Computed values

We ran PBEsol on the tetragonal CdSn4Se5(1 0 0) surface in #87 (9.3 Å thick film) and found that its γ_surf is 0.34 J m⁻².
When tetragonal HoTiGe in #129 is calculated with r2SCAN (remark: doubtful), the atomic volume is 20.8 Å^3/atom. In the lab, HoTiGe (P4/nmm) shows a volume of 20.34 Å³/atom (diffraction).